{"formula": "Ba3 Cl1 O10 P3", "sg": "Pca21", "xc": "DFT (r2SCAN)", "energy of formation [eV/atom]": -2.9}
{"formula": "alpha-strontium metasilicate", "sg": "C2/c", "xc": "vdW-DF2", "volume [Å³/atom]": 16, "measured": "volume = 14.92 Å³/atom (293 K, diffraction)"}
{"formula": "corundum-type vanadium(III) oxide", "sg": "R-3c", "xc": "optB88-vdW", "bulk modulus [GPa]": 213, "measured": "bulk modulus = 175 GPa (karelianite, corundum type, 300 K)"}
{"formula": "magnesium niobate (MgNb2O6)", "sg": "Pbcn", "xc": "DFT (r2SCAN)", "cohesive energy [eV per atom]": 6.51}
{"formula": "rock-salt rubidium bromide", "xc": "PET-OMAD, harmonic, on a structure that the potential relaxed and DFT didn't", "remark": "without LO-TO splitting", "top optical phonon [cm-1]": 84, "measured": "RbBr (Fm-3m): highest zone-centre phonon = 88 cm⁻¹ (film, far-infrared transmission)"}
{"formula": "CdCl2-type nickel(II) chloride", "sg": "R-3m", "xc": "B3LYP", "remark": "it relaxed far from the starting structure", "lattice constant a [Å]": 3.555, "lattice constant c [Å]": 25.580, "measured": "a = 3.465, c = 17.304 Å (single crystal, single-crystal X-ray diffraction)"}
{"formula": "ilmenite-type cobalt(II) titanate", "xc": "DFT (r2SCAN)", "remark": "without LO-TO splitting", "top optical phonon [cm-1]": 679, "measured": "highest zone-centre phonon = 693 cm⁻¹ (ilmenite, single crystal, 300 K, polarized Raman scattering)"}
{"formula": "CdI2-type titanium ditelluride", "xc": "revPBE", "remark": "it relaxed far from the starting structure", "volume [Å³/atom]": 42, "measured": "volume = 26.76 Å³/atom (diffraction)"}
{"formula": "orthorhombic palladium diselenide", "xc": "PBE0", "remark": "the highest of several in any direction", "LO phonon at Γ [cm⁻¹]": 267}
{"formula": "Ba3 Dy2 P4 S16", "sg": "Pbcn", "xc": "PBE+D3", "lattice constant a [Å]": 18.951, "lattice constant b [Å]": 10.191, "lattice constant c [Å]": 12.525, "measured": "a = 19.112, b = 10.265, c = 12.602 Å (293 K, diffraction, on the paper's own axes)"}
{"formula": "zinc-blende aluminum arsenide", "xc": "BEEF-vdW", "elastic constant C33 [GPa]": 104, "elastic constant C44 [GPa]": 52.7, "elastic constant C66 [GPa]": 52.7, "measured": "C44 = 57 GPa (zincblende, 298 K)"}
{"formula": "α-vanadium(V) oxide", "sg": "Pmmn", "xc": "r2SCAN+rVV10", "calculated least direct gap [eV]": 2.37, "measured": "smallest direct gap = 2.3 eV (powder, diffuse reflectance)"}
{"formula": "nickel(II) tungstate (NiWO4)", "sg": "P2/c", "case": "on the r2SCAN+U structure", "xc": "G0W0@r2SCAN", "calculated least direct gap [eV]": 3.56, "measured": "NiWO4 (P2/c): smallest direct gap = 3.0 eV (nanostructure, UV-Vis-NIR absorbance)"}
{"formula": "Ge3 V5", "sg": "I4/mcm", "xc": "PET-OMat (a learned potential that was trained on PBE), at its own relaxed structure and not DFT's", "volume [Å³/atom]": 14, "measured": "Ge3 V5 (P63/mcm): volume = 14.23 Å³/atom (diffraction)"}
{"formula": "ε-tellurium tetraiodide", "case": "on the r2SCAN+rVV10 structure", "xc": "B3LYP", "remark": "it relaxed far from the starting structure", "calculated band gap [eV]": 2.6}
{"formula": "NaLiHSiB3O8", "sg": "P21/c", "xc": "revPBE+D3", "elastic constant C33 [GPa]": 134, "elastic constant C44 [GPa]": 33.1, "elastic constant C66 [GPa]": 28.8}
{"formula": "yttrium dialuminide (YAl2)", "sg": "Fd-3m", "xc": "DFT-PBE", "lattice constant a [Å]": 7.876, "measured": "a = 7.86 Å (MgCu2 type (C15))"}
{"formula": "perovskite KTO", "xc": "HSEsol", "lattice constant a [Å]": 3.961, "measured": "a = 3.989 Å (perovskite, cubic, 298 K)"}
{"formula": "half-Heusler MnNiSb", "xc": "MS2", "volume [Å³/atom]": 17, "measured": "volume = 17.35 Å³/atom (diffraction)"}
{"formula": "mercury(I) chloride (HgCl)", "sg": "I4/mmm", "xc": "rVV10", "volume [Å³/atom]": 28, "measured": "volume = 27.35 Å³/atom (diffraction)"}
{"formula": "potassium lead chloride (KPb2Cl5)", "sg": "P21/c", "xc": "HSE06+D3", "remark": "it relaxed far from the starting structure", "energy of formation [eV/atom]": -1.6}
{"formula": "ErPdSb", "sg": "F-43m", "xc": "r2SCAN+D4", "elastic constant C33 [GPa]": 163, "elastic constant C44 [GPa]": 55.3, "elastic constant C66 [GPa]": 55.3}
{"formula": "Br1 Fe1 O5 Te2", "sg": "P21/c", "xc": "r2SCAN+U+rVV10", "lattice constant a [Å]": 13.394, "lattice constant b [Å]": 6.596, "lattice constant c [Å]": 14.221, "cell angle β [degrees]": 108.27}
{"formula": "Th3P4-type La3S4", "xc": "vdW-DF2", "isotropic shear modulus [GPa]": 15.3, "isotropic Young's modulus [GPa]": 42.5, "isotropic Poisson's ratio": 0.387, "elastic constant C11 [GPa]": 79.4, "elastic constant C12 [GPa]": 54.4, "elastic constant C13 [GPa]": 54.4}